At the r2SCAN+rVV10 level, wulfenite (PbMoO4) (I41/a) shows an isotropic shear modulus of 27.9 GPa, an isotropic Young's modulus of 74.9 GPa, an isotropic Poisson's ratio of 0.344, an elastic constant C11 of 120 GPa, an elastic constant C12 of 76.6 GPa and an elastic constant C13 of 57.9 GPa. Measurements on PbMoO4 (I41/a) find a shear modulus of 24 GPa, a Young's modulus of 66 GPa, a Poisson's ratio of 0.348 (298 K, Hill average from single-crystal elastic constants, ultrasonic pulse), a C11 of 108 GPa (wulfenite, single crystal, 298 K), a C12 of 68 GPa (wulfenite, 298 K) and a C13 of 50.7 GPa (single crystal, 293 K).

At the PBE+D3 level, CTGS (Ca$_3$Ga$_3$TaSi$_2$O$_{14}$) (P321, #150) shows a static dielectric constant of 29. In experiments on Ca3Ga3TaSi2O14 (P321), the static permittivity is 16.5 (langasite type, single crystal, along a, 298 K).

According to HSE06 with spin-orbit coupling, Ba$_2$B$_{10}$O$_{17}$ (P$\bar{1}$, #2) (at the r2SCAN geometry) has a calculated band gap of 7.6 eV.

According to DFT (PBEsol), B1 gadolinium arsenide has a spin moment of Gd of 6.93 μB.

According to G0W0 and the Bethe-Salpeter equation, for the lowest exciton, which may be dark or indirect, Mg3Al2Si3O12 (Ia-3d) (on the r2SCAN structure) has a calculated optical gap of 8.02 eV. In the lab, Mg3Al2Si3O12 (Ia-3d) shows a band gap of 8.7 eV (pyrope, 300 K, normal-incidence specular reflectance).

According to r2SCAN+D4, LiAlSi2O6 (C2/c) has an elastic constant C33 of 291 GPa, an elastic constant C44 of 105 GPa and an elastic constant C66 of 86.3 GPa.

At the r2SCANh level, Cs2ZnGe3Se8 (P212121) (on the r2SCAN+rVV10 structure) shows a calculated band gap of 2.3 eV. In experiments on it, the band gap is 2.31 eV (orthorhombic).

According to vdW-DF3-opt2, perovskite KCuF3 (I4/mcm) has a formation energy of -2.2 eV per atom.

At the BLYP level, Ta3N5 (Cmcm) shows a volume of 13 Å³ per atom. Experimentally, it has a volume of 12.73 Å³/atom (diffraction).

At the revPBE level, NaIn(TeO$_3$)$_2$ (Pbca, #61) shows a formation energy of -1.2 eV per atom.

According to BLYP, orthorhombic chromium monoboride has a spin moment of Cr of 0.00 μB.

According to PBE0, 3R-zirconium dichloride has a formation energy of -1.9 eV per atom. When ZrCl2 (phase not stated) is measured, the formation enthalpy is -502 kJ/mol, or -1.734 eV/atom (298.15 K).

At the optB86b-vdW level, C15 HoPt$_2$ shows a formation energy of -1.1 eV per atom.

At the hybrid DFT (HSE06) level, Ba$_2$Cu$_3$O$_4$Cl$_2$ (I4/mmm, #139) shows a Debye temperature of 303 K.

At the DFT (r2SCAN) level, calcium zinc oxysulfide (CaZnOS) (P6$_3$mc, #186) shows a lattice constant a of 3.750 Å and a lattice constant c of 11.333 Å. As measured, it has a = 3.755 Å (hexagonal).

According to revPBE+D3, cubic spinel cadmium chromite has a formation energy of -1.6 eV per atom.

According to SCAN, Ba$_2$YInTe$_5$ (Cmc2$_1$, #36) has a calculated band gap of 1.0 eV. Measurements on Ba2YInTe5 (Cmc21) find a band gap of 1.36 eV (powder, diffuse reflectance).

According to revPBE, 1T-titanium diselenide (remark: it relaxed far from the starting structure; the same as without the splitting, since it is a metal in revPBE) has a highest phonon at Γ with LO-TO splitting of 287 cm⁻¹.

According to r2SCANh, potassium tantalate (KTaO$_3$) (Pm$\bar{3}$m, #221) has a calculated least direct gap of 4.07 eV. Experimentally, it has a smallest direct gap of 4.35 eV (single crystal, spectroscopic ellipsometry).

According to DFT (PBEsol), filled skutterudite EuRu$_4$Sb$_{12}$ has a spin moment of Eu of 6.78 μB.

According to r2SCAN+D3, lithium iodide (LiI) (Fm$\bar{3}$m, #225) has an elastic constant C33 of 41.1 GPa, an elastic constant C44 of 16.8 GPa and an elastic constant C66 of 16.8 GPa. Experiment gives LiI (Fm-3m) a C44 of 13.5 GPa (rock salt, single crystal).

According to r2SCAN0, Cs$_2$AgVS$_4$ (Fddd, #70) (geometry optimized at the r²SCAN+rVV10 level) has a calculated least direct gap of 3.49 eV.

According to DFT (LDA), C12A7 (Ca$_{12}$Al$_{14}$O$_{33}$) (I$\bar{4}$, #82) (remark: without LO-TO splitting) has a highest zone-center phonon frequency of 937 cm⁻¹.

According to HSEsol, CdCl2-type cobalt chloride has an electronic permittivity of 3.26.